First-principles data

We ran GGA-PBE on bismuth vanadium tetraoxide (BiVO4) [Cc, monoclinic] and found that its atomic volume is 14.0 Å³/atom. When BiVO4 (Pbcn) is measured, the volume is 13.51 Å³/atom (diffraction). When intermetallic Y3Pd2 [R-3, rhombohedral] is calculated with GGA-PBEsol, the computed band-gap energy is 0.00 eV. When CsZn4P3 [P4/mmm] is calculated with r²SCAN, the formation energy per atom is -0.42 eV atom⁻¹. We ran r²SCAN+U on MnP2O7 [C2/m, monoclinic] and found that its formation energy per atom is -2.16 eV atom⁻¹. When ScZrCo2 [Fm-3m] is calculated with r²SCAN, the net spin moment is 0.30 μB per atom. When Cs3Rb3Se2S4 [P-62m, hexagonal] is calculated with HSE, the computed minimum direct band gap is 2.42 eV. We ran PBE0 on Cs2NaYCl6 [Fm-3m] and found that its atomic volume is 31.8 Å³/atom. In the lab, it shows a volume of 30.97 Å³/atom (diffraction). We ran r²SCAN on the barium palladium tin arsenide BaPd2SnAs [I4/mmm, tetragonal] and found that its ρ is 8.00 g/cm3, its energy relative to competing phases is 25 meV atom⁻¹, its crystal binding energy relative to isolated atoms is 4.09 eV atom⁻¹ and its electronic DOS g(E_F) is 0.36 per eV per atom. When ThMnCN [Pnma, orthorhombic] is calculated with r²SCAN+rVV10, the largest atomic magnetic moment is 2.83 μ_B, the volume magnetization μ_0M is 0.00 T and the magnetic energy difference ΔE = E_other − E_FM (lowest-energy other order) is -98 meV per magnetic atom. We ran r²SCAN on the thallium lanthanum manganese oxide TlLaMnO4 [P4/nmm, tetragonal] (remark: the magnetic order is undecided) and found that its largest atomic magnetic moment is 2.32 μ_B, its volume magnetization μ_0M is 0.33 T, its absolute spin polarisation at the Fermi level is 100 % and its magnetic energy difference ΔE = E_other − E_FM (lowest-energy other order) is 0.0 meV per magnetic atom. When Cs3Cu2O3 [I4/mmm] is calculated with r²SCAN, the largest atomic magnetic moment is 0.24 μ_B, the volume magnetization μ_0M is 0.06 T, the absolute spin polarisation at the Fermi level is 100 % and the magnetic energy difference ΔE = E_other − E_FM (lowest-energy other order) is 1 meV per magnetic atom. We ran r²SCAN on Hf3Zr3N [R3] and found that its atomic volume is 20.1 Å³/atom. When CaH(NH2) [Pnma, orthorhombic] is calculated with r²SCAN, the formation energy per atom is -0.65 eV atom⁻¹. We ran HSE on PdBrCl [R-3] and found that its computed minimum direct band gap is 2.38 eV. When Mn2Ge3O8 [P63/mmc, hexagonal] is calculated with r²SCAN+U+rVV10, the formation energy per atom is -1.91 eV atom⁻¹. When Li3SbO4 [P2/c] is calculated with the RPA on the volume (on PBEsol's orbitals), the volume in the random-phase approximation is 9.43 Å³/atom. As measured, Li3SbO4 (P2/c) has a volume of 9.49 Å³/atom (293 K, diffraction).